We ran SCAN on NaCl-type magnesium selenide and found that its computed energy gap is 2.43 eV. Experimentally, MgSe (zinc blende, F-43m) has a band gap of 4.05 eV (300 K). When IrSn in P6$_{3}$/mmc, No. 194 (on the lattice of AuSn) is calculated with PBEsol, the average nearest-neighbor distance ⟨d$_{NN}$⟩ is 2.814 Å and the ⟨d⟩ from the Ir site to its 8 NNs is 2.837 Å. We ran PET-OMAD-S (machine-learned potential) on rock-salt niobium carbide in Fm$\bar{3}$m, No. 225 (+1.2% uniaxial strain along [110]) and found that its lowest ω$_{opt}$(Γ) (< 0 if imaginary) is 511.1 cm-1. We ran LDA on wurtzite aluminum phosphide and found that its atomic volume is 20.1 Å^3/atom. We ran rSCAN on YAlN2 in P3m1 (+1% biaxial strain in the (0001) plane) and found that its computed E$_{g}$^dir is 2.727 eV. We ran PBEsol on antifluorite lithium sulfide (remark: doubtful) and found that its Tr(κ$_{L}$)/3 at room temperature is 13.46 W/(m·K) and its average lattice thermal conductivity of the isotopically pure crystal at room temperature is 14.03 W/(m·K). When rutile osmium dioxide is calculated with PBEsol, the ρ(300 K) is 30.3 μΩ·cm. As measured, OsO2 (P42/mnm) has a resistivity of 15 μΩ cm (295 K). When NiPtCu$_{2}$ in I4/mmm, No. 139 is calculated with EAM (force field), the second-order elastic constant C$_{44}$ is 90.05 GPa, the Poisson's ratio ν$_{H}$ in the Hill approximation is 0.352, the v$_{L}$ (polycrystal) is 4.383 km s⁻¹, the v$_{t}$ (polycrystal) is 2.092 km s⁻¹ and the Debye temperature (elastic) is 308.4 K.